First-principles data

Within GGA-PBEsol, BaTa$_2$P$_2$ (barium tantalum phosphide) (No. 139) (remark: without LO-TO splitting) is found to have a highest optical phonon frequency at Γ of 332 cm^-1.

Within r²SCAN, beta-cristobalite silicon(IV) oxide (No. 122) (applied [110]–[001] shear of +3.6%) (remark: without LO-TO splitting) is found to have a highest optical phonon frequency at Γ of 1138 cm^-1. In the lab, unstrained SiO2 (P42/mnm) shows a highest zone-centre phonon of 966.2 cm⁻¹ (Raman).

MoTaCN (No. 160) was studied in PET-OMAD-S (machine-learned potential) (remark: without LO-TO splitting), where its highest optical phonon frequency at Γ equals 718 cm^-1.

Within r²SCAN, In$_2$AlN$_3$ (indium aluminum nitride) (No. 186) (remark: without LO-TO splitting) is found to have a highest optical phonon frequency at Γ of 804 cm^-1.

Within PET-OMat-S (machine-learned potential), AlCo6P4 (P-6m2) (remark: without LO-TO splitting) is found to have a highest optical phonon frequency at Γ of 470 cm^-1.

NiAlGe (nickel aluminum germanide) (No. 216) (+2.4% strain along the [110] axis, no transverse cell relaxation) was studied in rev-vdW-DF2 (remark: without LO-TO splitting), where its highest optical phonon frequency at Γ equals 259 cm^-1.

Within r²SCAN, Ir$_3$CoSb$_4$Te$_4$ (No. 146) (+2.4% isotropic strain within the (0001) plane) (remark: without LO-TO splitting) is found to have a highest optical phonon frequency at Γ of 221 cm^-1.

Au$_3$AgZn$_4$ intermetallic (No. 166) (at 10 GPa) was studied in r²SCAN (remark: without LO-TO splitting), where its highest optical phonon frequency at Γ equals 184 cm^-1.

Within r2SCAN+D3(BJ), Se4O9 (R-3) (-2% biaxial strain in the (0001) plane) (remark: without LO-TO splitting) is found to have a highest optical phonon frequency at Γ of 811 cm^-1.

Within PET-OMat-S (machine-learned potential), ordered Mg$_{0.6}$Hg$_{0.4}$O (No. 12) (remark: without LO-TO splitting) is found to have a highest optical phonon frequency at Γ of 496 cm^-1.

Within GGA-PBEsol, ScAl2N3 (P-6m2) (remark: without LO-TO splitting) is found to have a highest optical phonon frequency at Γ of 769 cm^-1.

Ga$_2$In$_2$PSb$_3$ (No. 8) (at 3 GPa) was studied in GGA-PBEsol (remark: without LO-TO splitting), where its highest optical phonon frequency at Γ equals 353 cm^-1.

Heusler AlCo$_2$Nb (No. 225) was studied in BEEF-vdW (remark: without LO-TO splitting), where its highest optical phonon frequency at Γ equals 312 cm^-1.

Sr$_6$S$_5$Se (No. 12) was studied in GGA-PBEsol (remark: without LO-TO splitting), where its highest optical phonon frequency at Γ equals 237 cm^-1.

MgCd$_2$ZnO$_4$ (magnesium cadmium zinc oxide) (No. 160) was studied in GGA-PBEsol (remark: without LO-TO splitting), where its highest optical phonon frequency at Γ equals 589 cm^-1.

Within r²SCAN, LaCuSnS$_3$ (lanthanum copper tin sulfide) (No. 11) (remark: doubtful: it relaxed to a cell whose proportions differ from the given one's by over 8%; without LO-TO splitting) is found to have a highest optical phonon frequency at Γ of 302 cm^-1.

Within HSE, NbPtAg$_4$ intermetallic (No. 216) (cell parameters taken from NbPtCu$_4$) (remark: without LO-TO splitting) is found to have a highest optical phonon frequency at Γ of 537 cm^-1.

double perovskite TaLa$_2$NaO$_6$ (applied [010]–[100] shear of +1.5%) was studied in HSE (remark: without LO-TO splitting), where its highest optical phonon frequency at Γ equals 750 cm^-1.

Sr$_2$PtH$_4$ (strontium platinum hydride) (No. 139) (+2% isotropic strain within the (001) plane) was studied in r²SCAN (remark: without LO-TO splitting), where its highest optical phonon frequency at Γ equals 2065 cm^-1.

Within PET-OMAD-S (machine-learned potential), CdIn2S4 (I-4) (remark: without LO-TO splitting) is found to have a highest optical phonon frequency at Γ of 318 cm^-1. As measured, CdIn2S4 (spinel, Fd-3m) has a highest zone-centre phonon of 366 cm⁻¹ (single crystal, Raman, A1g mode).

La$_2$N (lanthanum nitride) (No. 164) was studied in GGA-PBEsol (remark: without LO-TO splitting), where its highest optical phonon frequency at Γ equals 352 cm^-1.

Cs2HgI (Cmcm) was studied in r²SCAN (remark: without LO-TO splitting), where its highest optical phonon frequency at Γ equals 70 cm^-1.

Within GGA-PBEsol, ScZr2Si (I-4m2) (on the lattice of ScZr2Al) (remark: without LO-TO splitting) is found to have a highest optical phonon frequency at Γ of 240 cm^-1.

ordered Cd$_{0.6}$Hg$_{0.4}$S (No. 160) was studied in r²SCAN (remark: without LO-TO splitting), where its highest optical phonon frequency at Γ equals 293 cm^-1.

Ta$_4$CoSi (tantalum cobalt silicide) (No. 97) (under uniaxial strain of -0.8% in the [110] direction) was studied in r²SCAN (remark: without LO-TO splitting), where its highest optical phonon frequency at Γ equals 439 cm^-1.

PtSb2 (Fm-3m) was studied in GGA-PBEsol (remark: without LO-TO splitting), where its highest optical phonon frequency at Γ equals 138 cm^-1. In experiments on PtSb2 (Pa-3), the highest zone-centre phonon is 202 cm⁻¹ (single crystal, 295 K, far-infrared reflectivity).

Li$_2$TeIBr$_5$ (No. 8) was studied in PET-OMat-S+D3(BJ) (machine-learned potential) (remark: without LO-TO splitting), where its highest optical phonon frequency at Γ equals 276 cm^-1.

Fr2BaSrF6 (Fm-3m) (+2% biaxial strain in the (111) plane, other dimensions held) was studied in r²SCAN (remark: without LO-TO splitting), where its highest optical phonon frequency at Γ equals 403 cm^-1.

Within r²SCAN, TaVSn$_2$ intermetallic (No. 107) (remark: without LO-TO splitting) is found to have a highest optical phonon frequency at Γ of 224 cm^-1.

Within GGA-PBEsol, PbB$_2$SiO$_6$ (No. 148) (remark: without LO-TO splitting) is found to have a highest optical phonon frequency at Γ of 1240 cm^-1.

Sr$_2$SnPbSi (strontium tin lead silicide) (No. 6) was studied in GGA-PBEsol (remark: without LO-TO splitting), where its highest optical phonon frequency at Γ equals 283 cm^-1.

Within GGA-PBEsol, Hg$_3$Cd$_4$S$_6$Se (No. 160) (remark: without LO-TO splitting) is found to have a highest optical phonon frequency at Γ of 291 cm^-1.